DFT results

| formula | symmetry | system | theory | remark | result | observed |
|---|---|---|---|---|---|---|
| zinc-blende GaP | F-43m | - | LDA | - | volume per atom 20 A^3/atom | volume 20.24 Å³/atom (diffraction) |
| trigonal ordered Sc$_{0.5}$Al$_{0.5}$N | P3m1 | - | LDA | without LO-TO splitting | highest-frequency Γ mode without LO–TO splitting 667 cm⁻¹ | - |
| β-cristobalite SiO$_2$ | I$\bar{4}$2d | uniaxially strained by +1% along [001] | Vashishta (force field) | - | volume per atom 15 A^3/atom | unstrained SiO2 (P3221): volume 12.55 Å³/atom (diffraction) |
| MgZnSe2 | R-3m | - | PBE | doubtful | harmonic mean of the directional hole effective masses 0.546 mₑ | - |
| tetragonal TaRhAl$_2$ intermetallic | P4/mmm | - | r²SCAN | - | ρ(300 K) 17 μΩ-cm | - |
| trigonal scandium silver selenide (ScAgSe$_2$) | P$\bar{3}$m1 | - | GW (G₀W₀@PBEsol) | - | computed band gap 1.4 eV | - |
| tetragonal LuAu$_2$ intermetallic | I4/mmm | - | r²SCAN | - | volume per atom 20 A^3/atom | - |
| WTiCSi | Pmm2 | - | PET-OMat-S (machine-learned potential) | - | lowest zone-center optical phonon frequency (negative if imaginary) 116.3 cm⁻¹ | - |
| rhombohedral ordered Cd$_{0.5}$Hg$_{0.5}$S | R3m | - | PET-OMAD-S (machine-learned potential) | - | volume per atom 25 A^3/atom | - |
| hcp Na | - | - | PBE | - | compression modulus 9 GPa | Na (bcc, Im-3m): bulk modulus 6.4 GPa |
| gamma-TiAl | P4/mmm | P = 4 GPa | PBEsol | - | compression modulus 136 GPa | TiAl (γ, P4/mmm) at ambient pressure: bulk modulus 111 GPa |
| β-SrCN$_2$ | R$\bar{3}$m | under biaxial strain of -0.8% in the (0001) plane | PBEsol | - | lowest zone-center optical phonon frequency (negative if imaginary) 206.8 cm⁻¹ | - |
| zinc-blende CdS | F-43m | +0.75% biaxial strain in the (110) plane | PBEsol | - | polycrystalline P-wave velocity 4.160 km/s; polycrystalline transverse sound velocity 1.923 km/s; Debye characteristic temperature from elastic data 220.9 K | unstrained CdS (P63mc): longitudinal speed of sound 4.5 km/s (300 K), transverse speed of sound 1.8 km/s (300 K); unstrained CdS (hexagonal, P63mc): Debye temperature 215 K |
| tetragonal ordered Si$_{0.5}$Ge$_{0.25}$Sn$_{0.25}$ | P$\bar{4}$m2 | under biaxial strain of +2% in the (001) plane | CHGNet 0.3.0 (machine-learned potential) | - | volume per atom 25 A^3/atom | - |
| Mo | Im-3m | +2.25% shear strain between [110] and [001] | spline MEAM (force field) | - | E$_{strain}$ 2.418 meV atom⁻¹; shear stress τ 2.178 GPa | - |
| Ru3Ni | P-6m2 | - | PET-OMAD-S (machine-learned potential) | without LO-TO splitting | highest-frequency Γ mode without LO–TO splitting 268 cm⁻¹ | - |
| rutile SnO$_2$ | - | relaxed from the rutile structure | PBEsol | - | Hill shear modulus 88.18 GPa; VRH Young's modulus 229.5 GPa; elastic stiffness constant C$_{11}$ 230.4 GPa; elastic stiffness constant C$_{12}$ 163.1 GPa; elastic stiffness constant C$_{13}$ 144.3 GPa | shear modulus 101.8 GPa (rutile), Young's modulus 263 GPa (298 K), C11 261.7 GPa (cassiterite (rutile structure), 298 K), C12 177.2 GPa (cassiterite (rutile structure), 298 K), C13 155.5 GPa (cassiterite (rutile structure), 298 K) |
| ZnSiN2 | R3m | +3% biaxial strain in the (11-20) plane | PBEsol | - | ε$_⊥$ (normal to the (11$\bar{2}$0) plane) -1.643 % | - |
| magnesium oxide (MgO) | - | - | PBEsol | - | Poisson's ratio from the Hill-averaged bulk and shear moduli 0.186; polycrystalline P-wave velocity 9.527 km/s; polycrystalline transverse sound velocity 5.915 km/s; Debye characteristic temperature from elastic data 920.8 K | Poisson's ratio 0.185 (isotropic average of measured elastic constants), longitudinal speed of sound 9.699 km/s (rock salt, 298 K, Hill average of single-crystal elastic constants, ultrasonic pulse), transverse speed of sound 6.049 km/s (rock salt, 300 K, Hill average of single-crystal elastic constants, ultrasonic pulse), Debye temperature 941 K (periclase, single crystal, 298 K, from elastic constants) |
| trigonal calcium zinc antimonide (CaZn$_2$Sb$_2$) | P$\bar{3}$m1 | P = 1.5 GPa | r²SCAN | - | volume change -2.800 % | - |
| tetragonal potassium palladium bromide (K$_2$PdBr$_4$) | P4/mmm | - | PBE0@PBE | - | computed band gap 3.3 eV | optical gap 1.82 eV (single crystal, 8 K, optical absorption) |
| 4H-ZnS | P6$_3$mc | P63mc starting geometry | PW91 | - | volume per atom 20 A^3/atom | volume 19.81 Å³/atom (4-layer polytype, diffraction) |
| trigonal AgAl intermetallic | P3m1 | - | PW91 | doubtful | N(E) within ~0.2 eV of E$_F$ 0.305 states/eV per atom; mean Fermi velocity ⟨v$_F$⟩ 7.281 10⁵ m/s | - |
| fluorite CeO$_2$ | - | ε = +2% along [111], all other strain components zero | HSE06 | - | computed band gap 3.5 eV | unstrained CeO2 (Fm-3m): band gap 3.2 eV (bulk) |